DFT results

cubic hafnium silicate (HfSiO$_{4}$) [F-43m, cubic] by B3LYP -> theoretical smallest direct gap 6.578 eV
Na3LiS4 [P-3m1], -2.4% biaxial strain in the (0001) plane by GW (G0W0@PBE) -> theoretical smallest direct gap 2.728 eV
rhombohedral phosphorus trichloride (PCl$_{3}$) [R-3, rhombohedral], pressurized to 1 GPa by rev-vdW-DF2 -> theoretical smallest direct gap 3.764 eV
chalcopyrite copper gallium diselenide, pressurized to 2 GPa by GLLB-SC -> theoretical smallest direct gap 1.183 eV; vs observed: CuGaSe2 (chalcopyrite, I-42d) at ambient pressure: band gap = 1.67 eV
cubic lithium lutetium aluminum sulfide (LiLu$_{4}$AlS$_{8}$) [F-43m, cubic] by HSE06@PBE -> theoretical smallest direct gap 2.210 eV
monoclinic Sc$_{2}$Al$_{3}$BN$_{6}$ [Cm, monoclinic] by revPBE -> theoretical smallest direct gap 2.708 eV
orthorhombic ordered Si$_{0.5}$Ge$_{0.5}$ [Pmm2, orthorhombic] by PBEsol -> theoretical smallest direct gap 0.537 eV
orthorhombic calcium gallium arsenide (Ca$_{5}$Ga$_{2}$As$_{6}$) [Pbam, orthorhombic] by HSE06@PBE -> theoretical smallest direct gap 0.731 eV
cubic BaSrZrSnO$_{6}$ [F-43m, cubic], (001) in-plane biaxial strain of +0.8% by PBEsol -> theoretical smallest direct gap 4.189 eV
monoclinic ordered GeSe$_{0.75}$Te$_{0.25}$ [Pm, monoclinic] by r2SCAN+rVV10 -> theoretical smallest direct gap 0.993 eV
cubic cuprous oxide (Cu$_{2}$O) [Pn-3m, cubic], ε_[111] = +3%, uniaxial by GW (G0W0@PBE) -> theoretical smallest direct gap 1.200 eV; vs observed: unstrained Cu2O (Pn-3m): band gap = 2.0 eV (bulk)
pyrite-type ruthenium disulfide [Pa-3, cubic] by B3LYP -> theoretical smallest direct gap 2.621 eV; vs observed: smallest direct gap = 1.85 eV
Rb2ClBr [P4/mmm], +1.5% biaxial strain in the (001) plane by HSE06@PBE -> theoretical smallest direct gap 5.243 eV
cubic hafnium oxysulfide (HfOS) [P2$_{1}$3, cubic] by r2SCAN+rVV10 -> theoretical smallest direct gap 3.998 eV
TeSe5 [P1], -1% uniaxial strain along [001] by PBEsol -> theoretical smallest direct gap 0.297 eV
orthorhombic TiGeO$_{4}$ [Cmmm, orthorhombic], (010) in-plane biaxial strain of +1% by HSEsol -> theoretical smallest direct gap 2.735 eV
bixbyite lanthanum oxide, under biaxial strain of +2.4% in the (111) plane, other dimensions fixed by HSE06@PBE -> theoretical smallest direct gap 5.231 eV; vs observed: La2O3 (C-form, Ia-3): optical gap = 5.6 eV (film, onset of strong absorption, UV absorption edge)
orthorhombic Pb$_{2}$AsTaO$_{6}$ [Amm2, orthorhombic] by HSE06@PBE -> theoretical smallest direct gap 2.335 eV
orthorhombic YSc$_{3}$AlInN$_{6}$ [Pmm2, orthorhombic], ε_[100] = +1.6%, uniaxial by PBEsol -> theoretical smallest direct gap 0.745 eV
hexagonal H$_{4}$NF [P6$_{3}$mc, hexagonal] by HSE06@PBE -> theoretical smallest direct gap 8.501 eV
GeI4 [P-43m] by HSE06 -> theoretical smallest direct gap 1.992 eV
monoclinic scandium indium aluminum nitride (ScInAl$_{2}$N$_{4}$) [Pm, monoclinic] by GW (G0W0@PBE) -> theoretical smallest direct gap 3.448 eV
wurtzite-derived magnesium germanium nitride, ε_[010] = +2%, uniaxial by GLLB-SC -> theoretical smallest direct gap 4.595 eV; vs observed: MgGeN2 (Pna21): band gap = 4.28 eV (film, optical transmittance)
BaAg2ZrTe4 [Cmm2] by PBEsol -> theoretical smallest direct gap 1.417 eV
trigonal BaMg$_{2}$Bi$_{2}$ intermetallic [P-3m1, trigonal] by PBEsol -> theoretical smallest direct gap 0.511 eV
wurtzite silicon carbide, under biaxial strain of +2% in the (11-20) plane, other dimensions fixed by HSE06@PBE -> theoretical smallest direct gap 5.003 eV; vs observed: unstrained SiC (3C, F-43m): smallest direct gap = 6.0 eV (298 K)
tetragonal ordered W$_{0.5}$Mo$_{0.5}$O$_{3}$ [P4mm, tetragonal] by r2SCAN -> theoretical smallest direct gap 0.485 eV
4H-ZnSe [P63mc], +2.4% biaxial strain in the (0001) plane by WC -> theoretical smallest direct gap 1.005 eV; vs observed: unstrained ZnSe (zincblende, F-43m): band gap = 2.7 eV (298 K)
monoclinic zirconia [P2$_{1}$/c, monoclinic] by WC -> theoretical smallest direct gap 3.637 eV; vs observed: smallest direct gap = 5.3 eV (monoclinic, electron energy loss spectroscopy)
ZrSi3O8 [C2/m] by PBE -> theoretical smallest direct gap 3.039 eV
tetragonal potassium gold rhenium oxide (KAuRe$_{2}$O$_{8}$) [I-4, tetragonal] by HSE06 -> theoretical smallest direct gap 2.826 eV
wurtzite aluminum nitride, fixed GaN cell by LDA -> theoretical smallest direct gap 3.496 eV; vs observed: unstrained AlN (adamantine, P63mc): band gap = 6.2 eV (300 K)